Formula; Symmetry; Case; Method; Remark; Result
Y6Se2S3; C2/m; -; r2SCAN meta-GGA; -; magnetization M 0.00 μB per atom
RuPt3; P4/nmm; -; r2SCAN meta-GGA; -; "calculated density 19.20 g/cc; formation energy ΔE_cp relative to the most competing phases 2 meV per atom; E_coh 5.85 eV/atom; D(E_F) 1.33 per eV per atom"
SnBeAsP; Cc; Zr_Sn center; the study of a defect (r2SCAN, against HSE06's band edges); -; defect formation energy at mid-gap under the most favorable growth conditions 2.05 eV
ZrW7Si16O48; C2; -; r2SCAN+U; the magnetic order is undecided; "largest local moment 0.92 Bohr magnetons; J_s 0.18 T; ferromagnetic stabilization energy relative to the lowest competing magnetic order 0.0 meV per magnetic atom"
(0001)-oriented Sn6Mn6Er surface; P6/mmm; -; RPBE; -; "DFT-RPBE CO adsorption energy -1.09 eV; DFT-RPBE COOH adsorption energy -0.10 eV; ΔE_CO* − ΔE_COOH* calculated with RPBE -1.00 eV"
Nb2Cu3O8; P-1; -; r2SCAN meta-GGA; -; "calculated density 5.60 g/cc; formation energy ΔE_cp relative to the most competing phases 29 meV per atom; E_coh 5.50 eV/atom"
(010)-oriented Ag2TeS3 surface; Cc; -; r2SCAN+rVV10; -; E_surf 0.46 J/m^2
ReW12Sc7O48; P1; -; r2SCAN meta-GGA; -; bulk modulus K 38 GPa
Ti3Re2Pt; P4/mmm; (103) surface; r2SCAN meta-GGA; -; E_surf 2.74 J/m^2
SrPdF4; I4/mcm; -; HSE06 hybrid DFT; -; cell volume per atom 15.3 A^3/atom
VSnO2; R-3m; -; r2SCAN meta-GGA; -; formation energy per atom -1.88 eV/atom
(01-1)-oriented Al12Fe7 surface; P-1; -; r2SCAN meta-GGA; -; work function Φ 4.31 eV
Mo8Eu4CaCs3O32; P1; -; r2SCAN meta-GGA; -; "modulus of rigidity 19 GPa; Young modulus 49 GPa"
Zr2Al3C4; P63/mmc; dilute P solute; r2SCAN meta-GGA; -; "solution energy of P on the C site -0.42 eV; E_sol(P_C) at the solubility limit 0.97 eV; relaxation volume of P on the C site 11.6 Å3"
(10-10)-oriented GaPdHf surface; P-62m; -; r2SCAN meta-GGA; -; E_surf 1.89 J/m^2
(130)-oriented BiGaLaSb surface; C222_1; -; r2SCAN+rVV10; -; E_surf 0.82 J/m^2
PbCa3Se4; Pmmm; -; an estimate of Ce³⁺'s light (PBEsol ΔSCF and a learned potential's force constants); -; "estimated ΔE_Stokes(Ce³⁺) 0.19 eV; estimated PL linewidth of each Ce(III) doublet component at T = 300 K 168 meV"
millerite (nickel monosulfide); R3m; (02-21) surface; the study of adsorption in HSE06+D4 (starting from r2SCAN's structures); -; "HSE06+D4 adsorption energy of hydrogen -0.49 eV; E_ads of CO (HSE06+D4) -1.05 eV; ΔΔE_ads(H − CO) with the D4-corrected HSE06 hybrid functional 0.56 eV"
molybdenum sesquioxide; R-3c; -; r2SCAN+U+rVV10; -; bulk modulus K 200 GPa
MgGeTeO6; P-31c; (0001) surface; r2SCAN meta-GGA; -; H adsorption energy at an anion site 0.40 eV
Cd4CuSe5; I-4m2; face: (1 1 10); r2SCAN+rVV10; -; {1 1 10} Wulff area fraction 62 %
Sn2CoLa; P4/nmm; -; r2SCAN+rVV10; -; cell volume per atom 23.7 A^3/atom
(0001)-oriented hcp yttrium surface; P6_3/mmc; -; r2SCAN+rVV10; -; E_surf 1.22 J/m^2
ZnGaPS; R3m; -; r2SCAN meta-GGA; -; "modulus of rigidity 47 GPa; Young modulus 118 GPa"